{"compound": "orthorhombic IrO₄Ru", "space_group": "#65", "system": "ε_biax = -1.5% in the (100) plane", "method": "r²SCAN", "lattice parameter a [Å]": 6.404, "b lattice parameter [Å]": 6.265, "cell parameter along the c axis [Å]": 3.101, "volumetric mass density [g/cm^3]": 9.539, "mean nearest-neighbour (NN) spacing [Å]": 1.941, "distance from ruthenium to the closest atom in its first coordination shell [Å]": 1.948}
{"compound": "Cs4TlVP4", "space_group": "I222", "method": "GGA-PBE", "remark": "doubtful: the gap is so narrow that the bands may be crossed or inverted", "computed band-gap energy [eV]": 0.04}
{"compound": "tetragonal HfO₆RuSr₂", "space_group": "#87", "method": "AM05", "cell volume per atom [Å³/atom]": 12.8}
{"compound": "monoclinic ordered Si₀.₅Ge₂.₅N₄", "space_group": "#6", "system": "uniaxially strained by +1.5% along [001]", "method": "r²SCAN", "lattice parameter a [Å]": 7.958, "b lattice parameter [Å]": 3.047, "cell parameter along the c axis [Å]": 8.100, "volumetric mass density [g/cm^3]": 4.937, "mean nearest-neighbour (NN) spacing [Å]": 1.808, "distance from nitrogen to the closest atom in its first coordination shell [Å]": 1.740}
{"compound": "rhombohedral HfO₃Zn", "space_group": "#161", "system": "(112̄0) in-plane biaxial strain of +2%, no out-of-plane cell relaxation", "method": "GGA-PBE", "remark": "doubtful: a control may not isolate what it is meant to, or may not be quite as described", "mean nearest-neighbour (NN) spacing [Å]": 1.986, "distance from hafnium to the closest atom in its first coordination shell [Å]": 2.105, "longest Hf–neighbour distance in the first coordination sphere [Å]": 2.121}
{"compound": "tetragonal HfO₄Sn", "space_group": "#88", "system": "at 8 gigapascals", "method": "HSE06@PBE", "computed band-gap energy [eV]": 5.12}
{"compound": "rhombohedral BrClCuLi", "space_group": "#160", "method": "PET-MAD-S 1.6 (machine-learned potential)", "formation energy [eV atom⁻¹]": -1.24}
{"compound": "cubic Cu₂S", "space_group": "#225", "method": "r²SCAN", "cell volume per atom [Å³/atom]": 14.1, "experiment": "Cu2S (P43212): volume = 15.02 Å³/atom (diffraction)"}